Relaxed structures from a DFT study of La on Dy's site in Dy2O3 (Ia-3)

They can include metastable forms and reference structures, such as a clean host or a free molecule. Learned potentials proposed many of the starting structures, and made any amorphous part.

A periodic cell (Dy31LaO48, charge +2), relaxed in r2SCAN with forces of up to 0.11 eV/Å left:
80
Lattice="0 0 -10.5989 0 10.5989 0 10.5989 0 0" pbc="T T T"
La 10.566 0.041 -10.567
Dy 0.067 5.238 -10.529
Dy 7.882 7.677 -10.508
Dy 2.73 8.159 -10.495
O 3.772 1.362 -9.566
O 6.795 3.938 -9.56
O 1.531 6.602 -9.489
O 9.026 9.225 -9.44
O 9.459 1.558 -9.222
O 1.063 3.761 -9.245
O 9.214 6.331 -9.151
O 6.331 6.808 -9.226
O 4.281 9.078 -9.225
O 6.639 1.047 -9.14
O 3.942 4.257 -9.141
O 1.413 9.458 -9.086
Dy 5.29 2.648 -8.307
Dy 10.588 7.914 -8.261
Dy 7.608 5.293 -7.957
Dy 8.231 0.021 -7.921
Dy 2.345 5.269 -7.933
Dy 2.993 10.585 -7.949
Dy 10.584 2.653 -7.618
Dy 5.306 7.946 -7.595
O 1.361 1.04 -6.842
O 9.222 4.254 -6.822
O 3.931 6.345 -6.796
O 6.664 9.549 -6.785
O 4.255 1.492 -6.698
O 6.335 3.799 -6.692
O 1.045 6.785 -6.658
O 9.555 9.094 -6.642
O 1.475 3.919 -6.364
O 9.107 1.373 -6.348
O 6.805 6.667 -6.343
O 3.804 9.227 -6.34
Dy 2.657 2.341 -5.366
Dy 5.311 0.006 -5.334
Dy 10.588 0.033 -5.333
Dy 7.935 2.967 -5.347
Dy 0.004 5.266 -5.34
Dy 5.29 5.298 -5.33
Dy 2.681 7.597 -5.317
Dy 7.919 8.299 -5.304
O 6.785 1.377 -4.277
O 3.8 3.933 -4.279
O 9.081 6.654 -4.202
O 1.516 9.242 -4.197
O 1.071 1.537 -3.988
O 9.526 3.788 -3.973
O 1.383 6.316 -3.861
O 4.272 6.792 -3.93
O 6.326 9.123 -3.925
O 3.947 1.073 -3.85
O 6.658 4.24 -3.83
O 9.221 9.577 -3.825
Dy 0.005 7.934 -3.223
Dy 5.295 2.659 -3.017
Dy 2.423 0.105 -2.784
Dy 8.197 5.214 -2.755
Dy 7.589 0.027 -2.674
Dy 3.001 5.299 -2.67
Dy 0.014 2.694 -2.374
Dy 5.3 7.956 -2.311
O 9.193 1.164 -1.565
O 1.381 4.264 -1.5
O 6.8 6.402 -1.494
O 3.77 9.493 -1.482
O 6.306 1.504 -1.394
O 4.276 3.811 -1.399
O 1.561 1.351 -1.166
O 9.099 4.056 -1.083
O 10.074 7.315 -1.104
O 0.56 8.375 -1.095
O 3.86 6.644 -1.046
O 6.759 9.254 -1.042
Dy 5.264 0.018 -0.011
Dy 7.899 2.361 -0.037
Dy 2.687 2.986 -0.036
Dy 5.33 5.28 -0.016

A periodic cell (Dy63LaO96, charge +2), relaxed in r2SCAN:
160
Lattice="-10.5989 -10.5989 0 -10.5989 0 -10.5989 0 -10.5989 -10.5989" pbc="T T T"
O -12.165 -11.979 -20.014
O -14.864 -14.381 -19.813
O -17.263 -16.929 -19.728
Dy -13.596 -15.903 -18.534
Dy -12.96 -10.578 -18.49
Dy -15.914 -13.243 -18.197
Dy -10.597 -7.942 -18.205
O -17.282 -14.852 -17.398
O -14.545 -11.648 -17.377
O -9.236 -9.563 -17.411
O -16.946 -19.699 -17.275
O -14.862 -17.393 -17.276
O -11.654 -12.102 -17.229
O -19.707 -17.271 -16.959
O -14.412 -14.524 -16.941
O -12.089 -9.223 -16.93
Dy -15.903 -21.183 -15.898
Dy -13.259 -18.194 -15.898
Dy -15.9 -15.903 -15.899
Dy -10.602 -15.884 -15.884
Dy -18.524 -13.608 -15.927
Dy -13.258 -12.913 -15.872
Dy -10.603 -10.601 -15.884
Dy -7.951 -8.291 -15.902
O -14.408 -19.813 -14.864
O -17.407 -17.269 -14.861
O -14.408 -9.221 -14.857
O -12.095 -14.519 -14.847
O -9.103 -11.96 -14.85
O -11.664 -6.809 -14.552
O -11.653 -17.381 -14.535
O -19.825 -14.881 -14.462
O -16.955 -14.407 -14.526
O -14.884 -12.082 -14.514
O -9.555 -9.086 -14.527
O -14.533 -16.936 -14.408
O -9.219 -14.843 -14.388
O -11.982 -11.636 -14.38
O -6.676 -9.548 -14.413
Dy -15.908 -18.542 -13.603
Dy -10.6 -13.239 -13.579
Dy -18.213 -15.908 -13.256
Dy -3 -10.57 -13.268
Dy -12.98 -5.386 -13.334
Dy -12.92 -15.88 -13.249
Dy -13.605 -10.591 -13.244
Dy -8.287 -10.593 -13.25
Dy -10.593 -18.504 -12.952
Dy -15.932 -13.25 -12.904
Dy -5.269 -13.231 -12.904
Dy -10.593 -7.937 -12.917
O -11.99 -20.077 -12.155
O -9.215 -16.937 -12.099
O -14.543 -14.833 -12.109
O -17.454 -11.697 -12.056
O -6.657 -11.646 -12.11
O -11.988 -9.503 -12.099
O -9.234 -6.325 -12.083
O -11.656 -14.388 -11.968
O -9.55 -12.081 -11.97
O -14.88 -9.094 -11.972
O -4.27 -9.094 -11.983
O -6.349 -6.797 -11.983
O -12.094 -17.251 -11.656
O -9.109 -9.211 -11.655
O -12.101 -6.556 -11.656
O -11.134 -3.292 -11.708
O -10.047 -2.235 -11.691
O -17.393 -14.556 -11.631
O -6.742 -14.516 -11.648
O -14.467 -11.959 -11.647
O -3.779 -11.943 -11.629
Dy -7.932 -18.189 -10.618
Dy -15.888 -15.911 -10.607
Dy -10.608 -15.889 -10.609
Dy -13.264 -13.574 -10.605
Dy -7.942 -12.903 -10.608
Dy -15.932 -10.585 -10.598
Dy -10.6 -10.584 -10.609
Dy -5.307 -10.584 -10.603
Dy -13.261 -8.269 -10.605
Dy -2.691 -8.25 -10.622
Dy -7.929 -7.616 -10.607
Dy -15.88 -5.296 -10.599
Dy -18.477 -13.032 -10.473
La -0.025 -10.561 -10.547
Dy -10.531 -5.359 -10.507
Dy -13.303 -2.928 -10.492
O -9.099 -14.525 -9.565
O -12.105 -11.954 -9.567
O -17.425 -9.228 -9.55
O -6.801 -9.226 -9.561
O -3.807 -6.661 -9.558
O -14.403 -6.663 -9.549
O -9.075 -3.991 -9.467
O -9.551 -17.415 -9.245
O -14.86 -14.403 -9.228
O -16.918 -12.114 -9.215
O -6.344 -12.091 -9.228
O -11.665 -9.077 -9.238
O -1.126 -9.053 -9.2
O -9.54 -6.813 -9.218
O -11.977 -14.841 -9.113
O -9.23 -11.635 -9.119
O -14.546 -9.55 -9.13
O -3.945 -9.547 -9.105
O -6.666 -6.346 -9.105
O -11.982 -4.268 -9.132
O -9.182 -1.146 -9.056
Dy -10.602 -13.239 -8.307
Dy -15.908 -7.944 -8.293
Dy -5.301 -7.947 -8.295
Dy -10.611 -2.684 -8.232
Dy -8.292 -15.895 -7.974
Dy -12.918 -10.588 -7.972
Dy -7.614 -10.596 -7.965
Dy -2.99 -5.292 -7.961
Dy -18.197 -10.605 -7.922
Dy -8.255 -5.323 -7.9
Dy -10.619 -7.941 -7.609
Dy -5.281 -2.65 -7.594
O -14.518 -11.636 -6.796
O -9.233 -9.54 -6.819
O -11.975 -6.327 -6.796
O -1.375 -6.349 -6.811
O -6.658 -4.246 -6.784
O -9.568 -14.4 -6.678
O -11.637 -12.085 -6.674
O -6.344 -9.098 -6.683
O -4.258 -6.792 -6.676
O -9.542 -3.807 -6.639
O -12.101 -9.217 -6.353
O -6.812 -11.961 -6.336
O -9.121 -6.67 -6.34
O -3.784 -3.925 -6.336
O -6.781 -1.371 -6.337
Dy -7.943 -8.25 -5.352
Dy -10.592 -15.936 -5.343
Dy -13.273 -12.879 -5.322
Dy -10.611 -10.55 -5.339
Dy -5.284 -10.595 -5.324
Dy -2.655 -7.629 -5.335
Dy -5.308 -5.287 -5.319
Dy -7.944 -2.977 -5.28
O -6.789 -6.659 -4.263
O -9.086 -11.956 -4.192
O -1.52 -3.938 -4.197
O -9.532 -9.069 -3.98
O -6.317 -3.794 -3.921
O -4.246 -1.478 -3.929
O -11.966 -11.617 -3.837
O -6.648 -9.523 -3.828
O -3.933 -6.351 -3.81
Dy -10.596 -13.261 -3.228
Dy -5.296 -7.935 -2.996
Dy -8.186 -10.49 -2.773
Dy -7.592 -5.28 -2.652
O -3.78 -4.205 -1.468
O -6.318 -6.776 -1.379
O -9.029 -9.247 -1.151

A periodic cell (Dy31LaO48, charge +2), relaxed in HSE06 with forces of up to 0.47 eV/Å left:
80
Lattice="0 0 -10.5989 0 10.5989 0 10.5989 0 0" pbc="T T T"
La 10.564 0.044 -10.566
Dy 0.066 5.238 -10.528
Dy 7.886 7.678 -10.515
Dy 2.722 8.167 -10.503
O 3.77 1.36 -9.568
O 6.799 3.939 -9.563
O 1.533 6.604 -9.489
O 9.032 9.233 -9.448
O 9.47 1.554 -9.231
O 1.062 3.755 -9.248
O 9.213 6.332 -9.155
O 6.33 6.811 -9.23
O 4.279 9.075 -9.229
O 6.642 1.046 -9.141
O 3.943 4.258 -9.139
O 1.406 9.47 -9.099
Dy 5.291 2.648 -8.311
Dy 10.587 7.917 -8.267
Dy 7.606 5.296 -7.959
Dy 2.994 10.586 -7.953
Dy 8.233 0.022 -7.923
Dy 2.345 5.266 -7.932
Dy 10.585 2.651 -7.618
Dy 5.304 7.945 -7.595
O 1.361 1.037 -6.844
O 9.223 4.257 -6.826
O 3.932 6.344 -6.8
O 6.663 9.548 -6.789
O 4.256 1.495 -6.697
O 6.334 3.797 -6.691
O 1.043 6.791 -6.655
O 9.557 9.09 -6.642
O 1.478 3.919 -6.363
O 9.104 1.373 -6.349
O 6.811 6.665 -6.341
O 3.798 9.229 -6.34
Dy 2.657 2.336 -5.362
Dy 5.311 0.007 -5.334
Dy 10.59 0.032 -5.332
Dy 7.936 2.972 -5.345
Dy 0.001 5.268 -5.339
Dy 5.291 5.297 -5.329
Dy 2.68 7.596 -5.316
Dy 7.92 8.3 -5.303
O 6.789 1.377 -4.279
O 3.797 3.932 -4.281
O 9.082 6.658 -4.198
O 1.517 9.239 -4.195
O 1.067 1.534 -3.983
O 9.528 3.789 -3.97
O 1.38 6.314 -3.853
O 4.274 6.794 -3.931
O 6.326 9.12 -3.926
O 3.946 1.066 -3.842
O 6.659 4.246 -3.823
O 9.226 9.578 -3.818
Dy 0.006 7.936 -3.223
Dy 5.296 2.658 -3.019
Dy 2.416 0.097 -2.775
Dy 7.592 0.026 -2.672
Dy 8.203 5.222 -2.746
Dy 3.001 5.297 -2.67
Dy 0.014 2.691 -2.37
Dy 5.299 7.956 -2.311
O 9.201 1.152 -1.561
O 1.377 4.264 -1.503
O 6.799 6.405 -1.494
O 3.772 9.491 -1.483
O 6.306 1.505 -1.394
O 4.277 3.807 -1.399
O 1.554 1.339 -1.154
O 9.098 4.055 -1.077
O 10.074 7.329 -1.099
O 0.54 8.374 -1.085
O 3.851 6.644 -1.049
O 6.766 9.255 -1.045
Dy 5.263 0.015 -0.015
Dy 7.903 2.358 -0.04
Dy 2.685 2.986 -0.035
Dy 5.33 5.283 -0.02

A periodic cell (Dy31LaO48, charge +2), relaxed in DD-RSH-CAM with forces of up to 0.16 eV/Å left:
80
Lattice="0 0 -10.5989 0 10.5989 0 10.5989 0 0" pbc="T T T"
La 10.558 0.044 -10.561
Dy 0.064 5.237 -10.528
Dy 7.891 7.673 -10.519
Dy 2.719 8.166 -10.5
O 3.776 1.362 -9.564
O 6.792 3.939 -9.562
O 1.529 6.602 -9.485
O 9.029 9.224 -9.44
O 9.467 1.554 -9.228
O 1.068 3.76 -9.248
O 9.217 6.333 -9.156
O 6.335 6.81 -9.226
O 4.277 9.079 -9.23
O 6.645 1.047 -9.143
O 3.94 4.253 -9.14
O 1.414 9.466 -9.102
Dy 5.294 2.648 -8.309
Dy 10.591 7.919 -8.267
Dy 7.608 5.293 -7.963
Dy 2.993 10.585 -7.952
Dy 8.235 0.022 -7.922
Dy 2.348 5.27 -7.929
Dy 10.585 2.654 -7.619
Dy 5.301 7.945 -7.597
O 1.363 1.041 -6.839
O 9.224 4.258 -6.821
O 3.932 6.347 -6.795
O 6.664 9.543 -6.79
O 4.255 1.493 -6.698
O 6.336 3.802 -6.693
O 1.045 6.79 -6.654
O 9.553 9.089 -6.643
O 9.109 1.374 -6.353
O 1.476 3.919 -6.366
O 6.809 6.665 -6.347
O 3.801 9.229 -6.341
Dy 2.66 2.339 -5.363
Dy 7.934 2.969 -5.351
Dy 5.314 0.006 -5.336
Dy 10.592 0.029 -5.334
Dy 0.003 5.269 -5.336
Dy 5.292 5.298 -5.33
Dy 2.677 7.601 -5.317
Dy 7.918 8.297 -5.305
O 6.787 1.379 -4.279
O 3.803 3.931 -4.282
O 9.081 6.656 -4.193
O 1.515 9.242 -4.184
O 1.068 1.532 -3.986
O 9.525 3.791 -3.973
O 3.95 1.071 -3.852
O 1.381 6.319 -3.852
O 4.27 6.792 -3.932
O 6.327 9.119 -3.927
O 6.658 4.24 -3.83
O 9.225 9.575 -3.822
Dy 0.002 7.934 -3.217
Dy 5.295 2.656 -3.016
Dy 2.426 0.11 -2.78
Dy 8.198 5.215 -2.751
Dy 7.589 0.024 -2.674
Dy 3.001 5.294 -2.671
Dy 0.016 2.694 -2.373
Dy 5.298 7.955 -2.314
O 9.193 1.161 -1.565
O 1.38 4.262 -1.499
O 6.797 6.402 -1.495
O 3.772 9.49 -1.483
O 6.31 1.503 -1.394
O 4.278 3.814 -1.398
O 1.554 1.341 -1.162
O 9.099 4.053 -1.083
O 3.85 6.644 -1.053
O 10.081 7.336 -1.088
O 0.515 8.36 -1.069
O 6.764 9.253 -1.047
Dy 5.262 0.016 -0.018
Dy 7.901 2.36 -0.036
Dy 2.688 2.983 -0.037
Dy 5.33 5.289 -0.015

A periodic cell (Dy31LaO48, charge +1, net moment 1 μB), relaxed in DD-RSH-CAM with forces of up to 0.15 eV/Å left:
80
Lattice="0 0 -10.5989 0 10.5989 0 10.5989 0 0" pbc="T T T"
La 10.594 0 -10.586
Dy 7.938 7.598 -10.571
O 3.782 1.365 -9.556
O 6.779 3.931 -9.554
O 1.522 6.628 -9.573
O 9.048 9.183 -9.327
O 9.453 1.566 -9.211
O 1.047 3.775 -9.244
O 6.349 6.784 -9.215
O 4.287 9.102 -9.229
O 6.636 1.068 -9.112
O 3.922 4.255 -9.112
O 9.236 6.295 -9.122
O 1.419 9.46 -9.068
Dy 0.062 7.837 -8.354
Dy 5.272 2.667 -8.291
Dy 8.175 0.106 -7.968
Dy 2.322 5.272 -7.953
Dy 7.605 5.282 -7.948
Dy 3.002 10.582 -7.941
Dy 10.59 2.664 -7.613
Dy 5.311 7.942 -7.605
O 1.357 1.037 -6.81
O 9.224 4.245 -6.789
O 3.922 6.345 -6.808
O 6.731 9.53 -6.758
O 4.255 1.493 -6.678
O 6.339 3.792 -6.673
O 1.035 6.807 -6.671
O 9.619 8.945 -6.601
O 1.496 3.926 -6.355
O 9.09 1.335 -6.339
O 6.788 6.654 -6.334
O 3.832 9.223 -6.345
Dy 5.296 0.012 -5.3
Dy 2.664 2.319 -5.318
Dy 7.941 2.997 -5.294
Dy 0.003 5.292 -5.302
Dy 5.286 5.289 -5.306
Dy 2.664 7.612 -5.305
Dy 0.025 0.092 -5.233
Dy 7.854 8.243 -5.21
O 6.792 1.375 -4.263
O 3.795 3.929 -4.261
O 9.107 6.673 -4.252
O 1.484 9.243 -4.29
O 1.059 1.513 -3.942
O 9.553 3.811 -3.941
O 4.27 6.804 -3.931
O 6.322 9.113 -3.903
O 3.936 1.051 -3.823
O 6.672 4.264 -3.805
O 1.379 6.349 -3.822
O 9.221 9.543 -3.832
Dy 5.297 2.66 -3
Dy 0.019 7.938 -3.001
Dy 7.6 0.024 -2.654
Dy 2.995 5.31 -2.659
Dy 2.354 10.584 -2.673
Dy 8.289 5.312 -2.65
Dy 0.009 2.684 -2.339
Dy 5.309 7.942 -2.295
O 9.204 1.111 -1.556
O 1.38 4.262 -1.514
O 6.685 6.352 -1.482
O 3.95 9.548 -1.498
O 6.327 1.502 -1.383
O 4.266 3.815 -1.383
O 9.556 6.829 -1.361
O 1.119 9.061 -1.405
O 1.541 1.391 -1.121
O 9.104 3.946 -1.067
O 3.824 6.665 -1.053
O 6.835 9.243 -1.025
Dy 5.286 0.007 -0.016
Dy 7.917 2.361 -0.039
Dy 2.665 2.995 -0.024
Dy 0.006 5.282 -0.028
Dy 5.303 5.3 -0.002
Dy 2.693 8.262 -0.006
